Calculated properties

## NbMo₃S₈ (Pmm2)
r²SCAN results
density of states within about 0.4 eV of the Fermi level: 0.227 states/eV per atom

## WMoS₂Te₂ (Cm), free-standing 2D crystal, 2 layers
r2SCAN+D3(BJ) results
ionization potential: 5.14 eV

## Zn₂PBr (R3m), free-standing 2D crystal, 2 layers
PBE+D3(BJ) results
remark: doubtful
electron affinity: 4.02 eV

## EuSrO₂(110) (P4/mmm), 5.1 Å film
r²SCAN results
remark: doubtful: it includes the strain energy of another functional's geometry
surface energy: 0.55 J/m²

## α-cristobalite silicon(IV) oxide (P4₁2₁2)
GGA-PBE results
volume: 14.2 Å³ per atom
experimental value: volume 14.35 Å³/atom (diffraction)

## BaSnO3 (Cmmm), neutral O vacancy (site 1 of 2), under -1.2% of biaxial strain in the (110) plane, 30-atom cell
GGA-PBE results
mean outward shift of the defect site's first shell of neighbours: -0.098 Å
largest shift of a host atom: 0.149 Å

## aluminium nitride (F-43m)
RPBE results
volume: 10.9 Å³ per atom
experimental value: AlN (P63mc): volume 10.43 Å³/atom (diffraction)

## Ti₂AlN MAX phase, substitutional Zn impurity at the Al site (Zn_{Al}), 12.5% Zn
LDA results
density of states within about 0.4 eV of the Fermi level: 0.435 states/eV per atom

## MnFe₃(010) (C2/m), 7.2 Å film
LDA results
remark: doubtful
work function: 4.71 eV

## germanium(IV) oxide (C2/m), substitutional vanadium impurity at the Ge site (5-fold site), 1 in 12
RPBE results
remark: doubtful: it includes the strain energy of another functional's geometry
substitution energy: -3.56 eV

## ScIrSi₃(100) (I4mm), 8.1 Å film
LDA results
work function: 4.66 eV

## SrSnP (P4/nmm), neutral P vacancy, 24-atom cell
r²SCAN results
remark: doubtful: the average over energy may be far from the value at the Fermi level itself, and can even change the other way
density of states within about 0.4 eV of the Fermi level: 0.217 states/eV per atom

## PbSbAsO₆ (P-31c)
LDA results
calculated band gap: 1.95 eV

## MgCdSe2 (I-42d), (110) surface, 12.7 Å film
r²SCAN results
electron affinity: 3.90 eV

## Cd₄ZnS₃Se₂(100) (Imm2), 4.1 Å film
r²SCAN results
remark: doubtful: it includes the strain energy of another functional's geometry
surface energy: 0.34 J/m²

## M-YTaO4 (C2/c), (010) surface, 5.5 Å film
revTPSS results
calculated band gap: 4.28 eV
experimental value: bulk YTaO4 (C2/c): band gap 5.0 eV (transmittance)

## hcp hafnium metal(10-10), 11.0 Å film
GGA-PBEsol results
work function: 3.98 eV
experimental value: Hf (P63/mmc): work function 3.53 eV (thermionic)

## B6N3As2P (P31m), (10-10) surface, 13.4 Å film
HSE06 results
calculated band gap: 0.97 eV

## beta-disodium disulfide(11-20) (P6₃/mmc), 11.2 Å film
r²SCAN results
ionization potential: 4.31 eV

## Mg2Zn3O5 (R3m)
MACE-MPA-0 (machine-learned potential) results
shear modulus (Hill average): 44.75 GPa
Young's modulus (Hill average): 119.9 GPa
elastic constant C11: 202.3 GPa
elastic constant C12: 93.26 GPa
elastic constant C13: 77.33 GPa
elastic constant C33: 219.6 GPa

## Ta2O5 (Cmmm), (110) surface, 11.1 Å film
LDA results
ionization potential: 6.83 eV

## Ru₂CoPtAl₄ (P4/mmm)
GGA-PBEsol results
formation energy: -0.76 eV per atom

## ZrWN₂(11-20) (P-6m2), 3.6 Å film
GGA-PBE results
density of states within about 0.2 eV of the Fermi level: 0.535 states/eV per atom

## ordered Sn₀.₀₆₂₅Ge₀.₉₃₇₅ (Cm)
RPBE results
density of states within about 0.4 eV of the Fermi level: 0.069 states/eV per atom

## NaI (Fm-3m), neutral I vacancy, 32-atom cell
GGA-PBEsol results
calculated widest gap near the Fermi level: 3.014 eV
calculated gap between filled and empty levels: 0.000 eV
experimental value: undoped NaI (Fm-3m): band gap 5.86 eV

## MgZn4S3O2 (Imm2)
r²SCAN results
mean electronic relative permittivity: 4.924
long-wavelength refractive index (mean over directions): 2.219

## hcp copper (P6₃/mmc), substitutional Co (Co_{Cu}), 1 in 36
GGA-PBEsol results
density of states within about 0.4 eV of the Fermi level: 0.368 states/eV per atom
spin polarisation near the Fermi level: -14.74 %
net spin moment of the cell: 0.819 μB
largest spin moment on one atom: 1.031 μB

## Sb2SeTe2 (R3m), sheet, 2 layers
r2SCAN+D4 results
remark: doubtful
ionization potential: 4.56 eV

## Fe₂GeS₂Se(010) (Pc), 5.6 Å film
GGA-PBEsol results
remark: doubtful
surface energy: 1.42 J/m²

## Ga₃P₂As(100) (I-4m2), 7.8 Å film
SevenNet-l3i5 (machine-learned potential) results
surface energy: 0.65 J/m²

## InGaSSe (P-6m2)
PBE+D3(BJ) results
lattice constant a: 3.804 Å
lattice constant c: 16.25 Å

## GaAl2AsP2 (Imm2)
r²SCAN results
volume: 21.2 Å³ per atom